Computed values

At the r²SCAN+rVV10 level, a neutral Ge-on-Te antisite (site 3 of 4) in SnGe3Te4 in Pm (32-atom cell) shows a mean radial shift ⟨Δr⟩ of the defect's first neighbours (negative if inward) of -0.251 Å and a maximum displacement of a host atom from its unrelaxed position of 0.356 Å.
At the r2SCAN meta-GGA level, Sr2CaO3 in P-3m1 shows a formation energy from the elements of -3.03 eV per atom.
According to DFT (PBEsol), a neutral interstitial hydrogen atom (H_i) in trigonal ordered Rb0.5K1.5NaAs in P3m1, no. 156 (32-atom supercell, referenced to the pure elements) has a defect formation energy of 0.45 eV.
At the r2SCAN meta-GGA level, orthorhombic La3Pt3InSn2 in Amm2, no. 38 shows a volume of 23.9 Å³/atom.
At the DFT (PBEsol) level, trigonal AuNiBi2 in P-3m1, no. 164 (remark: without LO-TO splitting) shows a highest optical phonon frequency at Γ of 185 cm⁻¹.
At the PBEsol+D3(BJ) level, a (11-20) thin film of HgZn2S3 (about 8 Å thick, orientation given in the ordered crystal's axes, with selenium in place of the outermost sulfur) shows an ionization potential (IP) of 5.79 eV.
According to DFT-LDA, the (11-20) surface plane of trigonal CaGeSeO6 in P312, no. 149 (d_slab = 4.9 Å) has an electron affinity of 3.98 eV.
At the DFT (PBEsol) level, the (010) surface plane of monoclinic NiPS in P21/c, no. 14 (d_slab = 10.9 Å) shows a vacuum work function of 5.31 eV.
At the DFT (PBEsol) level, a selenium atom occupying a phosphorus lattice site (Se_P) in orthorhombic BaInP in Pnma, no. 62 (1 in every 8 substituted) shows a D(E) averaged from about 0.4 eV below to about 0.4 eV above EF of 0.297 states/eV per atom.
According to PBEsol+D3(BJ), a (001) thin film of Au2Ag3Zn6 (thickness ≈ 10 Å, indices referred to the ordered cell) has a computed energy gap of 0.00 eV.
According to HSE06 hybrid DFT, Cs2PtBi2 in Cmcm has a computed energy gap of 0.96 eV.
According to MS0, the (101) surface of CaBi2F8 in I4/mmm (10.0 Å film) has an ionization potential (IP) of 7.95 eV.
According to DFT (PBEsol), the (100) surface plane of tetragonal MgHoSn in I4/mmm, no. 139 (d_slab = 4.4 Å) has an average nearest-neighbour interatomic distance of 2.989 Å, a vertical distance between the film's topmost and bottommost nuclei of 2.328 Å and a minimum distance between any two atoms of 2.949 Å.
At the WC level, BaPb7Si4O16 in Pm (remark: doubtful: it includes the strain energy of another functional's geometry) shows a ΔH_mix relative to Ba2SiO4 (Pnma) and Pb2SiO4 (Pnma) of -5.341 meV/atom.
At the DFT (PBEsol) level, orthorhombic V2MoB4 in Immm, no. 71 (remark: doubtful: it relaxed to a cell whose proportions differ from the given one's by over 8%) shows a D(E) averaged from about 0.4 eV below to about 0.4 eV above EF of 0.406 states/eV per atom.
According to BLYP, trigonal HfZrN in P3m1, no. 156 has a D(E) averaged from about 0.2 eV below to about 0.2 eV above EF of 0.941 states/eV per atom and a Fermi-surface average of vF of 2.660 10⁵ m/s.
At the HSE06 hybrid DFT level, the (10-10) surface plane of rhombohedral YAgAl4Ge2 in R-3m, no. 166 (d_slab = 3.6 Å) shows a vacuum work function of 4.27 eV.
At the CAM-B3LYP level, a germanium atom occupying an aluminum lattice site (Ge_Al) (next to 4 As) in rhombohedral Ga2Al4As5Sb in R3, no. 146 (1 in every 16 substituted) (remark: doubtful) shows a computed widest DOS gap near the Fermi level EF of 1.971 eV, a computed gap between the highest occupied and lowest unoccupied levels of 1.971 eV and a total spin moment per cell of 1 μB.
At the DFT (PBEsol) level, Fe4Co6AlGa in C2/m shows a formation energy from the elements of -0.18 eV per atom.
At the optPBE-vdW level, gamma-Nb4N3 in I4/mmm, no. 139 shows a D(E) averaged from about 0.4 eV below to about 0.4 eV above EF of 0.410 states/eV per atom.
At the MS1 level, a neutral Pd-on-Ni antisite in IrPdNi2Si2 in P4mm (24-atom cell) shows a D(E) averaged from about 0.4 eV below to about 0.4 eV above EF of 0.379 states/eV per atom.
According to HSEsol+SOC, cubic WAl12 in Im-3, no. 204 has a D(E) averaged from about 0.4 eV below to about 0.4 eV above EF of 0.260 states/eV per atom.
At the r2SCAN meta-GGA level, the (100) surface plane of tetragonal V4Ru4Ir5 in I4/m, no. 87 (d_slab = 9.7 Å) shows a D(E) averaged from about 0.2 eV below to about 0.2 eV above EF of 0.943 states/eV per atom.
According to DFT (PBEsol), a neutral interstitial lithium atom (Li_i) in orthorhombic ordered Ge0.1875Si0.8125 in Pmm2, no. 25 (32-site supercell) has a maximum displacement of a host atom from its unrelaxed position of 0.086 Å.
At the DD-RSH-CAM level, rhombohedral nickel(II) oxide (NiO) in R-3m, no. 166 shows a computed widest DOS gap near the Fermi level EF of 4.698 eV, a computed gap between the highest occupied and lowest unoccupied levels of 4.698 eV and a largest atomic spin magnetic moment of 1.756 μB. In the lab, it shows a band gap of 4.0 eV (powder, O K-edge x-ray emission and absorption) and an ordered moment of 2 μB (rhombohedral, for Ni, neutron diffraction).
At the r²SCAN+D3(BJ)-ATM level, the (001) surface plane of tetragonal Ti6CN2 in P42/mnm, no. 136 (d_slab = 13.7 Å) shows a D(E) averaged from about 0.2 eV below to about 0.2 eV above EF of 0.679 states/eV per atom.
At the HSE12s level, a neutral Ge vacancy (site 2 of 2) in Si2CGe in Pmc21 (32-atom cell) shows a D(E) averaged from about 0.4 eV below to about 0.4 eV above EF of 0.086 states/eV per atom.
At the PET-OMat-S (machine-learned potential) level, a platinum atom occupying a gold lattice site (Pt_Au) (next to 2 Au and 10 Cu) in orthorhombic Au3Cu13 in Amm2, no. 38 (1 in every 6 substituted) shows a substitution energy E_sub of -0.41 eV.
At the HSE06 hybrid DFT level, the (110) surface of TaNi2Al3 in P4/mmm (8.1 Å film) (remark: doubtful: it includes the strain energy of another functional's geometry) shows a surface energy per unit area of 2.01 J m-2.
At the HSE06 hybrid DFT level, a manganese atom occupying a cobalt lattice site (Mn_Co) in hexagonal WMoIr3Co3 in P-6m2, no. 187 (1 in every 9 substituted) (remark: doubtful: it includes the strain energy of another functional's geometry) shows a substitution energy E_sub of 0.19 eV.
According to DFT-LDA, an atomically thin sheet of Pt3S2Te2Se2 (remark: doubtful: it includes the strain energy of another functional's geometry) has an E_mix (reference: Pt3S2Se4 and Pt3S2Te4 sheets of the same type) of 5.484 meV/atom.
According to SevenNet-0 (machine-learned potential), a nitrogen atom occupying an oxygen lattice site (N_O) (3-fold site) in monoclinic Sr2InSbO6 in C2/m, no. 12 (1 in every 18 substituted) has a substitution energy E_sub of 4.90 eV.